DFT results

Calculations on orthorhombic ZrTiSi4 in F222 with GGA-PBE yield a DOS near E_F (about ±0.4 eV) of 0.353 states/eV per atom.
Calculations on the Ca_Ba defect in tetragonal Ba2ZrRuO6 in P4/mmm (1 of 8 replaced) with r²SCAN yield a unit-cell parameter a of 4.103 angstrom, a unit-cell edge length c of 8.203 angstrom and a relative change in mean atomic volume of -0.769 %.
With r2SCAN+D3(BJ), we obtain for the As_Se defect (next to 3 Sn) in trigonal HfSnS2Se2 in P3m1 (1 of 8 replaced) a unit-cell parameter a of 3.696 angstrom, a unit-cell edge length c of 12.37 angstrom, a ⟨d_NN⟩ (dopant site, 3-fold coordination) of 2.710 angstrom and a relative change in mean atomic volume of -0.110 %.
Calculations on orthorhombic Zr3Co2Ni2Si5 in Pmm2 with GGA-PBE yield a unit-cell parameter a of 4.016 angstrom, a cell parameter along the b axis of 4.027 angstrom and a unit-cell edge length c of 11.68 angstrom.
With r²SCAN, we obtain for monoclinic MgVPO6 in Cm a hole effective mass m_h* harmonically averaged over directions of 5.970 m0.
Calculations on the Al_Ge defect (4-fold site) in orthorhombic Ge3Si3N8 in Imm2 (1 of 6 replaced) with SevenNet-0 (machine-learned potential) yield a substitution energy of -1.5 eV.
Calculations on orthorhombic CoFe(100) surface in Cmmm (film thickness 8.4 Å) with GGA-PBEsol (remark: doubtful) yield a DOS near E_F (about ±0.2 eV) of 1.059 states/eV per atom and a spin polarization near the Fermi level of -64.31 %.
With GGA-PBEsol, we obtain for the Ga_P^0 defect (site 1 of 2) in trigonal Ga6P2AsSb3 in P3m1 (36-atom simulation cell) a net spin magnetic moment per cell of 0.000 Bohr magnetons and a maximum spin magnetic moment on a single atom of 0.000 Bohr magnetons.
With GGA-PBEsol, we obtain for monoclinic Hf2Zr2TiAlN6 in C2 a mean atomic volume of 11 Å3/atom.
With PBE+U, we obtain for the Bi_Ti defect (site 2 of 2) in tetragonal SrPbTi2O6 in P4mm (dopant: Bi, 25%) (remark: doubtful: the moment doesn't fit the electron count, so bands are partly filled on this k-mesh) a net spin magnetic moment per cell of 0.641 Bohr magnetons and a maximum spin magnetic moment on a single atom of 0.137 Bohr magnetons.
With r²SCAN, we obtain for orthorhombic lithium metagallate in Pna21 a mean atomic volume of 11 Å3/atom. As measured, LiGaO2 (Pna21) has a volume of 10.75 Å³/atom (diffraction).
With PBE0@PBE, we obtain for the (110) surface of B2 KCl in Pm-3m (13.2 Å film) a valence band maximum below the vacuum level of 7.0 eV. In experiments on KCl (phase not stated), the ionisation energy is 8.6 eV (valence band below vacuum level, electron absorption).
With GGA-PBEsol, we obtain for a two-dimensional structure of gallium germanium telluride a valence band maximum below the vacuum level of 5.0 eV.
Calculations on rhombohedral AlNbN2(11-20) surface in R-3m (film thickness 8.7 Å) with GGA-PBEsol yield a DOS near E_F (about ±0.2 eV) of 0.263 states/eV per atom.
With GGA-PBEsol, we obtain for MgCdZnO3 in P3m1 a ΔH_f of -1.7 eV/atom.
Calculations on monoclinic Li3Ga2AlO6(010) surface in C2/m (film thickness 8.6 Å) with GGA-PBEsol yield a mean nearest-neighbour distance of 1.934 angstrom, a distance between the top and bottom atomic planes of the slab of 7.126 angstrom and a min. internuclear distance of 1.836 angstrom.